Within DFT-PBE, IrNiGe₂ (100) [Pmn2₁] (film thickness 7.3 Å) is found to have an electron work function of 4.65 eV.

Within PBE+D3(BJ), a 2D form of TaS₂ [R3̄m] (3-layer) is found to have an electron work function of 5.09 eV. Experimentally, TaS2 (P63/mmc) has a work function of 5.6 eV.

NiHI (112̄0) [P6₃/mmc] (film thickness 11.1 Å) was studied in vdW-DF, where its electron work function equals 5.16 eV.

Within DFT (LDA), TiMo (110) [C2/m] (film thickness 3.9 Å) is found to have an electron work function of 3.92 eV.

Within PW91, Ti₂CoNiSi₂ (100) [Pmn2₁] (film thickness 7.3 Å) is found to have an electron work function of 4.19 eV.

Within DFT-r2SCAN, ordered TiSi₀.₅Ge₀.₅ (010) [C2/m] (film thickness 7.3 Å) is found to have an electron work function of 4.11 eV.

A 2D form of ordered SnTe₁.₅Se₀.₅ was studied in DFT-PBEsol, where its electron work function equals 5.09 eV.

Within r2SCAN+D3(BJ), a sheet of AgBiPCl [R3m] (2 layers) (remark: doubtful) is found to have an electron work function of 3.43 eV.

Within DFT-r2SCAN, TiW (100) [Cmmm] (film thickness 11.0 Å) is found to have an electron work function of 3.85 eV.

TiRuO₄ (100) [Cmmm] (film thickness 6.4 Å) was studied in WC, where its electron work function equals 5.72 eV.

Within rev-vdW-DF2, rock-salt NiO (110) (film thickness 4.3 Å) (remark: doubtful) is found to have an electron work function of 4.96 eV. When NiO (Fm-3m) is measured, the work function is 4.87 eV (Richardson constant A = 9.1e-2 A/cm2/K2, thermionic emission).

B20 CoSi (001) [P2₁3] (film thickness 6.6 Å) was studied in DFT-PBEsol, where its electron work function equals 4.65 eV. Measurements on CoSi (P213) find a work function of 4.87 eV (polycrystal).

Within DFT-r2SCAN, the (010) surface of MnP-type CrP [Pnma] (4.5 Å film) (remark: doubtful) is found to have an electron work function of 4.70 eV.

Within DFT-PBE, a (010)-oriented surface of löllingite (FeAs₂) (film thickness 18.0 Å) is found to have an electron work function of 4.91 eV.

Within PBE+D3(BJ), a Sb atom occupying a Te lattice site (SbTe) in a sheet of WSTe (8.33% Sb doping) (remark: doubtful) is found to have an electron work function of 5.65 eV.

Within DFT-PBEsol, W₂MoSi₆ (001) [C222] (film thickness 6.6 Å) is found to have an electron work function of 4.43 eV.

Within DFT-PBEsol, LuNi₂B₂C (100) [I4/mmm] (film thickness 6.8 Å) is found to have an electron work function of 4.08 eV.

The (010) surface of TiMoAl6 [C2/m] (7.6 Å film) was studied in rev-vdW-DF2, where its electron work function equals 4.67 eV.

Within DFT (LDA), Si₂CGe (100) [Pmn2₁] (film thickness 5.1 Å) is found to have an electron work function of 4.90 eV.

Li₂Mg (100) [Cmcm] (film thickness 7.3 Å) was studied in DFT-r2SCAN, where its electron work function equals 3.29 eV.

A 2D form of 1T-NbSe₂ (2-layer) was studied in PBE+D3(BJ), where its electron work function equals 5.00 eV. Measurements on NbSe2 (P63/mmc) find a work function of 5.9 eV.

Within DFT-PBE, tetragonal rutile VO₂ (001) (film thickness 4.3 Å) is found to have an electron work function of 4.93 eV. Experiment gives VO2 (P21/c) a work function of 4.81 eV.

Within revPBE, a (111)-cut slab of HfIr₃ (roughly 9 Å in thickness, outermost Hf sites occupied by Ta) is found to have an electron work function of 4.61 eV.

The (001) surface of CdO [Fm-3m] (7.1 Å film) was studied in DFT (LDA) (remark: doubtful), where its electron work function equals 5.30 eV.

The (100) surface of PtPdF8 [C2] (13.5 Å film) was studied in DFT (LDA), where its electron work function equals 8.91 eV.

Within DFT (LDA), a (100)-cut slab of NbV (roughly 8 Å in thickness, outermost V sites occupied by Cr) is found to have an electron work function of 3.93 eV.

Ta₂NbTe₆ (010) [C2/m] (film thickness 3.6 Å) was studied in DFT-PBEsol, where its electron work function equals 4.81 eV.

Within DFT-PBEsol, ThCr2Si2-type LaCo₂P₂ (101) [I4/mmm] (film thickness 3.5 Å) is found to have an electron work function of 4.54 eV.

LaFeSi (100) [P4/nmm] (film thickness 6.1 Å) was studied in DFT-r2SCAN (remark: doubtful), where its electron work function equals 2.69 eV. Experimentally, LaFeSi (P4/nmm) has a work function of 3.2 eV (powder).

Within DFT-PBE, rock-salt ZrN (110) [Fm3̄m] (film thickness 6.4 Å) is found to have an electron work function of 2.95 eV. When ZrN (Fm-3m) is measured, the work function is 3.9 eV.

Within DFT-PBE, anti-NiAs-type NbN (101̄0) (film thickness 7.7 Å) is found to have an electron work function of 3.61 eV. As measured, NbN (phase not stated) has a work function of 3.92 eV.

VW₃ (010) [Cmmm] (film thickness 6.7 Å) was studied in DFT-r2SCAN, where its electron work function equals 4.95 eV.